Computed values

rhombohedral F2Pb [R-3m, #166], Bi replacing Pb (Bi_Pb), 25% Bi-doped, under -3% (111) epitaxial strain
functional: DFT (PBEsol)
computed largest energy gap near the Fermi level: 3.297 eV
computed ε(lowest unoccupied) − ε(highest occupied): 0.000 eV
experiment: undoped F2Pb (Fm-3m): band gap = 5.84 eV (298 K, reflectance)

monoclinic Al2GaInN4 [Pm, #6], Si replacing Ga (Si_Ga), 1 in every 4 substituted
functional: DFT (PBE)
computed largest energy gap near the Fermi level: 1.708 eV
computed ε(lowest unoccupied) − ε(highest occupied): 0.000 eV

monoclinic C4KY [C2/m, #12], Hf replacing Y (Hf_Y), 1 in every 6 substituted
functional: RPBE
computed largest energy gap near the Fermi level: 2.026 eV
computed ε(lowest unoccupied) − ε(highest occupied): 0.000 eV

BaLaGaO4 [P212121]
functional: HSE06@PBE
computed largest energy gap near the Fermi level: 5.520 eV
computed ε(lowest unoccupied) − ε(highest occupied): 5.520 eV

orthorhombic GeHg2O4 [Fddd, #70]
functional: PBE0@PBE
computed largest energy gap near the Fermi level: 3.027 eV
computed ε(lowest unoccupied) − ε(highest occupied): 3.027 eV

MgO, Cl replacing O (Cl_O), 1 in every 27 substituted
functional: r2SCAN meta-GGA
computed largest energy gap near the Fermi level: 5.009 eV
computed ε(lowest unoccupied) − ε(highest occupied): 0.000 eV
experiment: undoped MgO (Fm-3m): band gap = 7.67 eV (ground-state structure, not zinc-blende; at Γ)

monoclinic N8TeWZn6 [Pm, #6]
functional: r2SCAN meta-GGA
computed largest energy gap near the Fermi level: 1.645 eV
computed ε(lowest unoccupied) − ε(highest occupied): 1.645 eV

Mg3ZnO4 [Pm-3m]
functional: DFT (PBEsol)
computed largest energy gap near the Fermi level: 2.247 eV
computed ε(lowest unoccupied) − ε(highest occupied): 2.247 eV

trigonal ordered MgS0.25Te0.75 [P3m1, #156], Cl replacing Te (Cl_Te) (site 2 of 3), 1 in every 12 substituted
functional: WC
computed largest energy gap near the Fermi level: 1.569 eV
computed ε(lowest unoccupied) − ε(highest occupied): 0.000 eV

trigonal Cd3SeTe2 [P3m1, #156], neutral Cd antisite on the Se site (Cd_Se), calculated in a cell of 24 atoms
functional: DFT (PBE)
computed largest energy gap near the Fermi level: 0.449 eV
computed ε(lowest unoccupied) − ε(highest occupied): 0.111 eV

chalcopyrite GeP2Zn [I-42d, #122]
functional: HSEsol
computed largest energy gap near the Fermi level: 1.820 eV
computed ε(lowest unoccupied) − ε(highest occupied): 1.820 eV
experiment: band gap = 2.05 eV (experimental pseudodirect gap quoted from Landolt-Börnstein)

2H-AlCuO2 [P6_3/mmc, #194], -1% biaxial strain in the (0001) plane
functional: DFT (PBEsol)
computed largest energy gap near the Fermi level: 1.969 eV
computed ε(lowest unoccupied) − ε(highest occupied): 1.969 eV

tetragonal Au2BaO4 [I4_1/a, #88]
functional: DFT-LDA
computed largest energy gap near the Fermi level: 1.534 eV
computed ε(lowest unoccupied) − ε(highest occupied): 1.534 eV

rocksalt ClLi [Fm-3m, #225]
functional: DFT-LDA
computed largest energy gap near the Fermi level: 6.041 eV
computed ε(lowest unoccupied) − ε(highest occupied): 6.041 eV
experiment: band gap = 9.4 eV (NaCl structure)

orthorhombic Cd3MgS2Se2 [Cmm2, #35], Al replacing Mg (Al_Mg), 1 in every 4 substituted
functional: r2SCAN meta-GGA
computed largest energy gap near the Fermi level: 1.641 eV
computed ε(lowest unoccupied) − ε(highest occupied): 0.000 eV

MgZn4O5 [Imm2], Fe substituting for Zn (site 2 of 2), 12.5% Fe
functional: LDA+U
computed largest energy gap near the Fermi level: 0.836 eV
computed ε(lowest unoccupied) − ε(highest occupied): 0.000 eV
experiment: Zn0.8Mg0.2O (alloy, wurtzite, P63mc): optical gap = 3.75 eV (film, 300 K, nominal composition, Mg fraction 0.1725 by EDX, Tauc plot of absorption)

trigonal GeMgN2 [P3m1, #156]
functional: HSE06@PBE
computed largest energy gap near the Fermi level: 1.478 eV
computed ε(lowest unoccupied) − ε(highest occupied): 1.478 eV
experiment: GeMgN2 (Pna21): band gap = 4.28 eV (film, optical transmittance)

Si5C4Ge [I-4], neutral H interstitial, 40-atom cell
functional: DFT (PBEsol)
computed largest energy gap near the Fermi level: 0.532 eV
computed ε(lowest unoccupied) − ε(highest occupied): 0.000 eV

Hf2S3Se3Zr, neutral S antisite on the Se site (S_Se) (next to 1 Hf and 2 Zr) in a sheet, calculated in a cell of 27 atoms
functional: HSE06 hybrid DFT
computed largest energy gap near the Fermi level: 1.472 eV
computed ε(lowest unoccupied) − ε(highest occupied): 1.472 eV

InS2Tl-II [R-3m, #166]
functional: HSE06@PBE
computed largest energy gap near the Fermi level: 1.035 eV
computed ε(lowest unoccupied) − ε(highest occupied): 1.035 eV
experiment: InS2Tl (C2/c): band gap = 2.2 eV (indirect)

monoclinic NiO6P2 [C2/c, #15]
functional: r2SCAN meta-GGA
computed largest energy gap near the Fermi level: 3.111 eV
computed ε(lowest unoccupied) − ε(highest occupied): 3.111 eV

tetragonal CaF2 [I4/mmm, #139], neutral interstitial H atom (H_i), 24-atom simulation cell, +1.5% equibiaxial strain parallel to (001)
functional: r2SCAN meta-GGA
computed largest energy gap near the Fermi level: 3.950 eV
computed ε(lowest unoccupied) − ε(highest occupied): 3.950 eV
experiment: undoped CaF2 (Fm-3m): band gap = 12.0 eV

Cs2PdHgI6 [I4/mmm]
functional: HSE06@PBE
computed largest energy gap near the Fermi level: 1.698 eV
computed ε(lowest unoccupied) − ε(highest occupied): 1.698 eV

tetragonal ordered ZnSe0.5S0.5 [P-4m2, #115]
functional: HSE06@PBE
computed largest energy gap near the Fermi level: 2.671 eV
computed ε(lowest unoccupied) − ε(highest occupied): 2.671 eV

monoclinic HLi4P [C2/c, #15]
functional: HSE06 hybrid DFT
computed largest energy gap near the Fermi level: 1.800 eV
computed ε(lowest unoccupied) − ε(highest occupied): 1.800 eV

monoclinic ordered Mg0.2Cd0.8Se [Cm, #8]
functional: revPBE+D3
computed largest energy gap near the Fermi level: 0.857 eV
computed ε(lowest unoccupied) − ε(highest occupied): 0.857 eV

cubic Na3SbSe4 [I-43m]
functional: mBJ
remark: doubtful
computed largest energy gap near the Fermi level: 1.650 eV

monoclinic ordered Ge0.25Si0.75O2 [C2, #5]
functional: HSE06@PBE
computed largest energy gap near the Fermi level: 6.830 eV
computed ε(lowest unoccupied) − ε(highest occupied): 6.830 eV

Ta2O5 [Cmmm], N substituting for O (site 3 of 3), under +0.8% of biaxial strain in the (001) plane, 20% N
functional: r2SCAN meta-GGA
remark: doubtful
computed largest energy gap near the Fermi level: 0.620 eV
experiment: undoped Ta2O5 (phase not stated): band gap = 3.9 eV

orthorhombic ordered GeS0.5Se0.5 [Pmn2_1, #31], at a (010) biaxial strain of +2.4%, indices referred to the ordered structure's axes
functional: HSE06@PBE
computed largest energy gap near the Fermi level: 1.637 eV
computed ε(lowest unoccupied) − ε(highest occupied): 1.637 eV
experiment: unstrained GeS0.5Se0.5 (alloy, Pnma): band gap = 1.38 eV (polarised absorption and photoreflectance)

tetragonal AuCl3Cs perovskite [I4/mmm, #139], neutral vacant Cl site (Va_Cl) (site 1 of 2), calculated in a cell of 30 atoms
functional: DFT (PBEsol)
computed largest energy gap near the Fermi level: 0.978 eV
computed ε(lowest unoccupied) − ε(highest occupied): 0.000 eV

monoclinic ordered Mg0.8Cd0.2Se [Cm, #8]
functional: PBE0
computed largest energy gap near the Fermi level: 3.363 eV
computed ε(lowest unoccupied) − ε(highest occupied): 3.363 eV